{"compound": "Au3BS3", "space_group": "P-1", "method": "r²SCAN+rVV10", "volume [Å^3/atom]": 23.2}
{"compound": "LiAuZn2", "space_group": "Fm-3m", "method": "r2SCAN", "volume [Å^3/atom]": 14.5}
{"compound": "triclinic Mg2Zn2GeSi2As6S", "space_group": "P1", "method": "r²SCANh", "volume [Å^3/atom]": 22.5}
{"compound": "cubic SrVO3", "method": "r2SCAN", "volume [Å^3/atom]": 11.3, "lab value": "volume 11.33 Å³/atom (diffraction)"}